{"compound": "tetragonal Na₃PS₄", "space_group": "P4̄2₁c", "method": "DFT (PBE)", "remark": "the highest polar mode's", "TO phonon at Γ [cm⁻¹]": 540}
{"compound": "cubic NaClO₃", "method": "HSE06 hybrid DFT", "volume [Å³ per atom]": 14.5, "experiment": "volume 14.24 Å³/atom (diffraction)"}